Q: What does vdW-DF3-opt2 give for monoclinic KClO3?
A: The cell length a is 4.624 Å, the b lattice parameter is 5.553 Å, the lattice parameter c is 6.862 Å and the angle between the a and c axes is 108.18 °.
In the lab, it shows a = 4.657, b = 5.591, c = 7.099 Å (single crystal, single-crystal X-ray diffraction, on the paper's own axes).

Q: What does PBEsol give for orthorhombic GeS2 [Fdd2, no. 43]?
A: The cell length a is 11.580 Å, the b lattice parameter is 22.511 Å and the lattice parameter c is 7.196 Å.
When it is measured, a = 11.66, b = 22.34, c = 6.86 Å (diffraction, on the paper's own axes).

Task: estimate the rev-vdW-DF2 result for RbBO2 [R-3c].
Answer: cell length a 13.223 Å and lattice parameter c 7.604 Å
Experiment gives it a = 13.21, c = 7.78 Å.

Q: What does rVV10 give for BSb [F-43m]?
A: The cell length a is 5.302 Å.

Task: estimate the revPBE+D3 result for CuF [F-43m, no. 216].
Answer: cell length a 4.849 Å

Task: estimate the revPBE result for Pb2VO2(SeO3)2Cl [P21] (remark: it relaxed far from the starting structure).
Answer: cell length a 9.077 Å, b lattice parameter 5.462 Å, lattice parameter c 12.015 Å and angle between the a and c axes 115.34 °
In experiments on it, a = 8.333, b = 5.317, c = 10.71 Å (single crystal, 293 K, single-crystal X-ray diffraction, on the paper's own axes).

Task: estimate the BLYP result for demicheleite-(Br) (BiSBr) (remark: it relaxed far from the starting structure).
Answer: cell length a 8.884 Å, b lattice parameter 4.215 Å and lattice parameter c 13.398 Å
Experiment gives BiSBr (Pnma) a = 8.02, b = 4.01, c = 9.7 Å (diffraction, on the paper's own axes).

Task: estimate the revPBE+D3 result for SnTl2S3 [C2/m, no. 12] (remark: D3 may have made this false).
Answer: cell length a 23.393 Å, b lattice parameter 3.943 Å, lattice parameter c 7.574 Å and angle between the a and c axes 97.16 °